DFT results

compound, symmetry, observed, method, volume [Å³/atom]
tetragonal BBeNi4, "P4/nbm, No. 125", -, r²SCAN, 8.8
hexagonal BFe2O12P3, "P63/m, No. 176", "volume = 11.49 Å³/atom (293 K, diffraction)", r2SCAN+U, 11.6
cubic CsF6NaZr, "F-43m, No. 216", -, r²SCAN, 18.8
LiMnWCl6, P312, -, r2SCAN+U, 22.6
triclinic CsSn2Te6Tl, "P1, No. 1", -, r²SCAN, 41.6
CsAu2F7, Ccce, -, r²SCAN, 17.8
AuIrTeBr2, P21/m, -, r2SCAN+rVV10, 27.8
tetragonal Cs3F5Mn, "P4/mmm, No. 123", -, r2SCAN+U, 21.4
tetragonal B2S4Zn, "I-4, No. 82", -, r²SCAN, 15.7
L12 Co3Ta, -, volume = 12.36 Å³/atom (diffraction), r²SCAN, 11.8
orthorhombic AsDyTe, "Pnma, No. 62", "volume = 24.71 Å³/atom (153 K, diffraction)", r²SCAN, 25.2
SrNdCrO4, I4mm, -, r2SCAN+U, 13.0